Computed values

Calculations on Ge substituting for Bi (GeBi) in Bi2O2(SO4) (C2/c) with the study of a defect (r²SCAN, against HSE06's band edges) yield an E_form (mid-gap Fermi level, growth conditions favoring the defect) of 1.99 eV.
With r2SCAN meta-GGA, we obtain for In2GeS (I-42d) an electronic dielectric permittivity εel (r2SCAN meta-GGA) of 11.93.
Calculations on the (321) surface of Hf2In (I4/mcm) with r²SCAN+rVV10 yield a surface energy σ of 1.9 J m-2.
Calculations on the (20-21) surface of SrAl5 (P6/mmm) with r²SCAN+rVV10 yield an electron work function of 3.4 eV.
With r2SCAN meta-GGA, we obtain for Os5ZnGe4 (P4/mmm) an average volume per atom of 14 Å3/atom.
With r2SCAN meta-GGA, we obtain for PdTlAs (C2/m) an average volume per atom of 24 Å3/atom.
With r2SCAN meta-GGA, we obtain for W5InB18 (P3m1) a calculated VBM–CBM gap of 0.0 eV.
With HSE06 hybrid DFT, we obtain for Rb2Pt3S4 (Fmmm) a ΔEf of -0.9 eV per atom.
With HSE06 hybrid DFT, we obtain for CaZnOS (P63mc) a calculated VBM–CBM gap of 4.0 eV. Experimentally, it has a band gap of 3.7 eV (experimental value quoted from Sambrook et al. 2007).
Calculations on Cr3Ni12Zn (P4/mmm) (elements: metals) with r2SCAN meta-GGA yield a lowest antisite pair formation energy of -0.05 eV.
With HSE06 hybrid DFT, we obtain for ZnGaON (Pmc21) a calculated direct gap Eg^dir of 2.67 eV and a calculated band gap with SOC of 2.66 eV.
Calculations on Hg2CdZnS4 (I-42m) with HSE06 hybrid DFT yield a Nv*K* for holes (HSE06) of 2.4, a hole mass mh along the lowest-mass direction with the HSE06 hybrid functional of 0.73 m0, a HSE06 hole effective mass along the heaviest direction of 0.86 m0, a minimum vertical separation between the two highest valence bands near the VBM (HSE06) of 0.00 eV, an assured hole complexity factor calculated with the HSE06 hybrid functional of 2.4 and an assured valence-band density of states effective mass at the HSE06 level of 1.39 m0.
Calculations on Gd3Y5O12 (R-3) with r2SCAN meta-GGA (remark: the magnetic order is undecided) yield a largest local moment of 6.85 μB, a volume magnetization μ0M of 0.00 T and an energetic preference for ferromagnetism over the lowest-lying alternative ordering of -2 meV per magnetic atom.
Calculations on WMn3Ni12 (P4/mmm) with r2SCAN meta-GGA yield a bulk modulus B of 202 GPa.
With r²SCAN+rVV10, we obtain for Mn5Ge3 (P63/mcm) a calculated VBM–CBM gap of 0.0 eV. When it is measured, the band gap is 0 eV (metallic, no gap).
Calculations on CsBa2As5 (Cmc21) with HSE06 hybrid DFT yield a calculated direct gap Eg^dir of 1.04 eV and a calculated band gap with SOC of 1.03 eV.